DFT results

## rhombohedral ordered W₀.₅Mo₀.₅B₂ (space group R3m)
PBE results
electronic DOS in a window of about ±0.2 eV centered on the Fermi energy: 0.306 states/eV per atom

## monoclinic ordered Sn₀.₂₅Ge₀.₇₅O₂ (space group C2/m)
MACE-MPA-0 (machine-learned potential) results
mean atomic volume: 10 Å³ per atom

## C54 titanium digermanide
r2SCAN+D3(BJ)-ATM results
electronic DOS in a window of about ±0.2 eV centered on the Fermi energy: 0.330 states/eV per atom

## trigonal As₂Ge₂Te₅ (space group P3̄m1), neutral arsenic-site vacancy (V(As)), 36-atom cell, chemical potentials of the pure elements
vdW-DF results
remark: doubtful: it includes the strain energy of another functional's geometry
E_form: -0.4 eV

## tetragonal tungsten digermanide (space group I4/mmm), (100) surface, 11.6 Å slab
r2SCAN results
surface energy: 2.1 J/m2

## BaZnBO3F (space group P-6), neutral O vacancy, 28-atom cell
PBE results
calculated largest eigenvalue gap in the neighborhood of the Fermi level: 2.907 eV
calculated ε(lowest unoccupied) − ε(highest occupied): 2.907 eV
observed: undoped BaZnBO3F (P-6): optical gap 5.56 eV (UV cut-off)

## orthorhombic ordered AlP₀.₇₅As₀.₂₅ (space group I2₁2₁2₁)
PBE results
electron band mass: 0.33 m0

## hexagonal CuNb (space group P6₃/mmc), (101̄0) surface, 10.3 Å slab
PBEsol results
surface energy: 1.3 J/m2

## Pb2LaNbS6 (space group Pmm2)
PBEsol results
calculated energy gap: 0.3 eV

## tausonite (strontium titanate), neutral oxygen-site vacancy (V(O)), 40-atom cell, chemical potentials of the pure elements
r2SCAN results
E_form: 6.1 eV

## rhombohedral CHfNZr (space group R3m)
r2SCAN results
remark: doubtful: it includes the strain energy of another functional's geometry
formation energy from the elements: -1.6 eV atom⁻¹

## tetragonal NbO₄V (space group I4₁md), (110) surface, 7.0 Å slab
WC results
electronic DOS in a window of about ±0.2 eV centered on the Fermi energy: 0.456 states/eV per atom
spin polarization ratio near the Fermi energy: 98.89 %
largest on-site spin moment: 1.749 μ_B

## Ru2Si (space group Pnma), (001) surface, 11.1 Å film
PET-OMAD-S (machine-learned potential) results
surface energy: 2.6 J/m2

## cubic tantalum carbide (space group F4̄3m), (110) surface, 10.2 Å slab
PBEsol results
work function Φ: 4.1 eV
observed: TaC (Fm-3m): work function 3.7 eV (in vacuum, approximate)

## molybdenum, chromium substitutional (Cr(Mo)), site fraction 1/32
PBE results
remark: doubtful
ΔE_sub: 0.3 eV

## rhombohedral Al₃AuHf₂ (space group R3̄m), neutral antisite hafnium on the aluminum sublattice (Hf(Al)), supercell of 24 atoms
PBE results
electronic DOS in a window of about ±0.4 eV centered on the Fermi energy: 0.636 states/eV per atom

## Pd2Si (space group Pnma), Cd substituting for Pd (4-fold site), 1 in 16
SevenNet-l3i5 (machine-learned potential) results
remark: doubtful: it relaxed to a cell whose proportions differ from the given one's by over 8%
ΔE_sub: 2.0 eV

## orthorhombic MoTa (space group Cmmm)
PBE results
electronic DOS in a window of about ±0.2 eV centered on the Fermi energy: 0.732 states/eV per atom
mean carrier speed at the Fermi energy: 6.400 10⁵ m/s

## rhombohedral IGZO (space group R3m), neutral gallium-site vacancy (V(Ga)), supercell of 28 atoms
PBE results
net spin magnetic moment per cell: 3 μ_B
largest on-site spin moment: 0.263 μ_B

## orthorhombic ordered Sn₀.₃₇₅Ge₀.₃₇₅Si₀.₂₅ (space group Fmm2)
PET-OMat-S (machine-learned potential) results
mean atomic volume: 27 Å³ per atom

## monoclinic BiSbSeTe₂ (space group P2/m)
PET-OMat-S+D3(BJ) (machine-learned potential) results
remark: without LO-TO splitting
highest Γ-point phonon frequency: 167 1/cm

## Pb4SSe3 (space group P4/mmm), (110) surface, 12.1 Å film
HSE06 results
remark: doubtful: the k-points may have missed a band edge, or a crossing of bands
E_vac − E_CBM: 3.1 eV

## orthorhombic NiPdSi₂ (space group Pmn2₁), (010) surface, 5.4 Å slab
PBE results
electronic DOS in a window of about ±0.2 eV centered on the Fermi energy: 0.650 states/eV per atom

## Ga2AlAs3 (space group P1)
PBEsol results
unit-cell parameter a: 4.027 Å
lattice constant b: 6.962 Å
unit-cell edge length c: 10.63 Å